{"formula": "Ni2CuAl", "sg": "No. 139", "xc": "DFT-LDA", "remark": "doubtful: it includes the strain energy of another functional's geometry", "formation energy from the elements [eV per atom]": -0.43, "measured": "Ni2CuAl (alloy, Pm-3m): formation enthalpy = -155.6 kJ/mol (high-temperature direct reaction calorimetry)"}
{"formula": "Sc2WN4", "sg": "No. 70", "xc": "HSE", "calculated E_gap [eV]": 1.75}
{"formula": "B3PAsSb", "sg": "Imm2", "xc": "WC", "volume per atom [Å^3/atom]": 14.2}
{"formula": "Ba2F5", "sg": "No. 72", "xc": "PET-MAD-S 1.6 (machine-learned potential)", "lowest optical phonon frequency at Γ (imaginary shown as negative) [cm⁻¹]": 70.40}
{"formula": "TaZr2W3C3", "sg": "No. 156", "xc": "rSCAN", "formation energy from the elements [eV per atom]": -0.40}
{"formula": "Zr8FeNi3", "sg": "P422", "xc": "LAK", "remark": "doubtful: it includes the strain energy of another functional's geometry", "mixing energy relative to Zr2Ni and Zr2Fe in the I4/mcm structure [meV atom⁻¹]": 9.391}
{"formula": "CdZn2SeTe2", "sg": "No. 3", "case": "-1.2% uniaxial strain along [010]", "xc": "r²SCAN", "calculated direct band gap [eV]": 0.781}
{"formula": "Au2B", "sg": "No. 58", "xc": "r²SCAN", "density ρ [g/cm^3]": 14.44, "mean nearest-neighbour (NN) spacing [Å]": 2.163, "lattice parameter along the a axis [Å]": 5.033, "b-axis lattice constant [Å]": 5.034, "c [Å]": 3.673, "avg. NN distance at the Au site (3 neighbors) [Å]": 2.259}
{"formula": "BeOsSi", "sg": "I4mm", "xc": "PET-OMat-S (machine-learned potential)", "remark": "without LO-TO splitting", "ω_max(Γ) [cm⁻¹]": 557}
{"formula": "ZrSn2S4Se2", "sg": "No. 156", "case": "+1.5% uniaxial strain along [11-20]", "xc": "r²SCAN+D3(BJ)", "volume per atom [Å^3/atom]": 24.0}
{"formula": "GaAl2BAs4", "sg": "No. 6", "xc": "DFT-LDA", "formation energy from the elements [eV per atom]": -0.21}
{"formula": "RuPtO4", "sg": "No. 65", "xc": "SevenNet-0 (machine-learned potential)", "volume per atom [Å^3/atom]": 11.1}